First-principles data

Within SevenNet-0+D3(BJ) (machine-learned potential), CrO3 (Ama2) is found to have a V/N of 13.9 Å^3/atom. Measurements on CrO3 (Ama2) find a volume of 14.71 Å³/atom (diffraction).
Within AM05, Co4HfZrSi4 (Cmmm) (+3% uniaxial strain along [010], other dimensions held) is found to have an electronic DOS in a window of about ±0.2 eV centered on the Fermi energy of 0.519 states/eV per atom.
Within PET-OMat-S (machine-learned potential), ordered Ga0.5Al0.5As0.5Sb0.5 (R3m) (biaxially strained by -2% in the (0001) plane) is found to have a V/N of 26.3 Å^3/atom.
Co3Cu3Sn2 (Amm2) was studied in RPBE (remark: doubtful: it includes the strain energy of another functional's geometry), where its formation energy from the elements equals 0.21 eV per atom.
Within BLYP, AgAu4Sb (P-6m2) is found to have an electronic DOS in a window of about ±0.2 eV centered on the Fermi energy of 0.340 states/eV per atom.
Within GGA-PBEsol, MoSSe (P-6m2) (biaxially strained by +1.2% in the (0001) plane) is found to have a theoretical lowest direct band-gap energy E_dir of 0.728 eV.
B2 CoAl (pressure: 5 GPa) was studied in revTPSS, where its V/N equals 11.0 Å^3/atom.
Within rev-vdW-DF2, FeMn (Pm-3m) is found to have a formation energy from the elements of 0.08 eV per atom.
A sheet of SnI2 (on the lattice of GeI2) was studied in DFT-LDA (remark: without LO-TO splitting), where its ω_max(Γ) equals 176 1/cm.
Within MACE-MPA-0 (machine-learned potential), Mg3Sb2P4 (P-43m) is found to have a softest optical mode frequency at q = 0 (negative if unstable) of 91.19 1/cm.
Al2NP (P3m1) was studied in GGA-PBEsol (remark: without LO-TO splitting), where its ω_max(Γ) equals 644 1/cm.
YGa2AlO6 (R3) was studied in GGA-PBEsol, where its V/N equals 10.4 Å^3/atom.
Within vdW-DF-cx, ordered In0.5Ga0.5S (P-6m2) (uniaxial strain ∥ [1-100]: -0.75%) is found to have a theoretical bandgap energy of 1.07 eV.
RuLiGa2 (Fm-3m) was studied in PET-OMAD-S (machine-learned potential), where its Voigt–Reuss–Hill shear modulus equals 37.36 GPa, its polycrystalline Young's modulus (Hill) equals 101.4 GPa, its C11 equals 131.5 GPa, its C12 equals 111.4 GPa, its C44 equals 82.44 GPa and its polycrystalline Poisson's ratio ν (Hill average) equals 0.357.
Within GGA-PBEsol, ScZnGaO4 (R3m) is found to have a ρ_calc of 5.169 g/cm³, a mean nearest-neighbor separation of 1.961 angstrom, a length of lattice vector a of 3.268 angstrom, a c-axis lattice parameter of 25.43 angstrom and an average Ga-site bond length (5 nearest neighbors) of 1.918 angstrom.
Pt3Au (Pm-3m) was studied in PET-OMAD-S (machine-learned potential), where its V/N equals 15.5 Å^3/atom.
Within r²SCAN, wurtzite Si0.5Ge0.5 is found to have a V/N of 21.4 Å^3/atom.
beta-SiC was studied in r2SCAN+D3(BJ), where its theoretical lowest direct band-gap energy E_dir equals 5.060 eV. Experiment gives it a smallest direct gap of 6.0 eV (3C, 298 K).
ordered Mg0.5Zn0.5O (Pmn2_1) was studied in GGA-PBEsol, where its Voigt–Reuss–Hill shear modulus equals 43.31 GPa and its polycrystalline Young's modulus (Hill) equals 117.2 GPa.
Within DFT-LDA, InScO3 (R32) (remark: doubtful) is found to have a harmonic mean of the directional hole effective masses of 1.429 m0.
Within MACE-MPA-0 (machine-learned potential), Sr2Pd2Zn (C2/c) is found to have a V/N of 24.7 Å^3/atom.
InGa2PBi2 (I-4m2) was studied in r²SCAN (remark: doubtful: it includes the strain energy of another functional's geometry), where its formation energy from the elements equals -0.06 eV per atom.
CSi3 (P3m1) was studied in GGA-PBE, where its electronic DOS in a window of about ±0.2 eV centered on the Fermi energy equals 0.213 states/eV per atom and its mean Fermi velocity ⟨v_F⟩ equals 4.971 10⁵ m/s.
GaAl2Sb3 (P3m1) (biaxially strained by +1.6% in the (10-10) plane) was studied in GGA-PBEsol (remark: without LO-TO splitting), where its ω_max(Γ) equals 313 1/cm.